LDA run on Ba2InSbSe5 in Cmc21, -3% biaxial strain in the (001) plane finished: lattice constant a = 4.130 Å, unit cell dimension b = 18.19 Å, c = 13.36 Å, mass density = 5.998 g/cm³, avg. NN distance rNN = 2.747 Å, shortest Ba–neighbor distance in the first coordination shell = 3.163 Å [measured: Ba2InSbSe5 (Cmc21): a = 4.305, b = 18.968, c = 13.034 Å (153 K, X-ray diffraction, on the paper's own axes); unstrained Ba2InSbSe5 (orthorhombic): density 5.65 g/cm³ (153 K, calculated from X-ray cell)]
SevenNet-l3i5 (machine-learned potential) run on ZrTiO4 in Pc, +3.6% shear strain between [001] and [010] finished: ΔE vs. the undeformed cell = 2.963 meV atom⁻¹, τ = 2.333 GPa
PBE+U run on SrMn4AlO7 in Cmc21 finished: formation energy = -2.31 eV per atom
PBEsol run on GeO₈Si₂Ti in P3m1, #156, at a pressure of 20 GPa finished: V/N = 17.3 A^3/atom